| compound | symmetry | measured | theory | remark | result |
|---|---|---|---|---|---|
| Nb$_3$P | No. 86 | - | optB88-vdW//rev-vdW-DF2 | not checked against measurements | ΔE$_f$ (from solid Nb and black phosphorus) -0.6 eV per atom |
| AlB2-type hafnium diboride | No. 191 | formation enthalpy -319.6 kJ/mol (298 K, vapour pressure) | r²SCAN+rVV10//rev-vdW-DF2 | not checked against measurements | ΔE$_f$ -1.1 eV per atom |
| Al3Sc | Pm-3m | formation enthalpy -174 kJ/mol (L12 ordered cubic, 300 K) | r²SCAN+rVV10 on rescaled r²SCAN geometries | - | ΔE$_f$ -0.5 eV per atom |
| C40 TaSi2 | P6422 | formation enthalpy -119.3 kJ/mol (298 K) | optB88-vdW//rev-vdW-DF2 | - | ΔE$_f$ -0.3 eV per atom |
| tungsten trichloride | No. 148 | - | RPBE//rev-vdW-DF2 | not checked against measurements; has imaginary modes; open d shells are described poorly without a U | ΔE$_f$ -0.7 eV per atom |